Compound & Space group & System & Theory & Remark & Top optical phonon [cm-1] & observed \\
\hline
GeSnO4 & P21/c & +1.6% biaxial strain in the (001) plane, other dimensions held & PBE & without LO-TO splitting & 705 & - \\
calcium zinc phosphide (CaZn$_2$P$_2$) & P$\bar{3}$m1, No. 164 & - & PBEsol & without LO-TO splitting & 298 & - \\
Na$_3$PS$_4$ & P$\bar{4}$2$_1$c, No. 114 & at 1.5 GPa & LDA & without LO-TO splitting & 556 & Na3PS4 (P-421c) at ambient pressure: highest zone-centre phonon = 570 cm⁻¹ (powder, 100 K, Raman) \\
V6PN2 & P312 & - & PET-OMAD-S (machine-learned potential) & without LO-TO splitting & 654 & - \\
Mg$_2$CdPAs & P3m1, No. 156 & +2.4% biaxial strain in the (0001) plane, other dimensions held & SevenNet-l3i5 (machine-learned potential) & without LO-TO splitting & 268 & - \\
cubic PbZrO3 & Pm-3m & - & PBEsol & without LO-TO splitting & 556 & - \\
gallium germanide (Ga$_4$Ge) & R$\bar{3}$m, No. 166 & - & MACE-MPA-0 (machine-learned potential) & without LO-TO splitting & 288 & - \\
Ga$_3$PSb$_2$ & Imm2, No. 44 & - & MACE-MPA-0 (machine-learned potential) & without LO-TO splitting & 337 & - \\